{"formula": "LTT La2NiO4", "measured": "La2NiO4 (phase not stated): optical gap 4.0 eV", "xc": "r2SCAN+U", "computed E_g [eV]": 2.53}
{"formula": "NiAs-type VP", "measured": "volume 13.62 Å³/atom (diffraction)", "xc": "DFT (r2SCAN)", "V/N [Å³ per atom]": 14.0}
{"formula": "orthorhombic Ca3Pd4Ge4", "sg": "Immm", "xc": "DFT (r2SCAN)", "enthalpy of formation [eV/atom]": -0.74}
{"formula": "TiWB2", "sg": "Amm2", "xc": "DFT (r2SCAN)", "enthalpy of formation [eV/atom]": -0.83}
{"formula": "tetragonal Zr5AlPb2", "sg": "I4/mcm", "case": "(110) face", "xc": "DFT (r2SCAN)", "γ_surf [J/m2]": 1.37}
{"formula": "CsIOF4", "sg": "Pnma", "case": "(001) surface", "xc": "r2SCAN+rVV10", "VBM depth below vacuum [eV]": 7.81}
{"formula": "tetragonal Ba3In2O6", "sg": "I4/mmm", "xc": "r2SCAN+rVV10", "modulus of rigidity (G) [GPa]": 43, "Young's modulus E [GPa]": 113}
{"formula": "LaRh6Si4", "sg": "P-6m2", "xc": "DFT (r2SCAN)", "line resistivity at 8 nm linewidth and 300 K (square cross-section, r2SCAN with any spin-orbit coupling correction) [uOhm cm]": 37.8, "r2SCAN Drude scattering time τ of electrons at 300 K, including any SOC correction [fs]": 19.3, "r2SCAN Ziman electron-phonon resistivity at 77 K, SOC-corrected where applicable [uOhm cm]": 2.68, "plasma frequency (r2SCAN, with any SOC correction) [eV]": 3.43, "phonon-limited TCR at 300 K (r2SCAN, including any SOC correction) [% per K]": 0.383, "ratio of worst-direction to best-direction resistivity in r2SCAN, after any SOC correction": 1.24}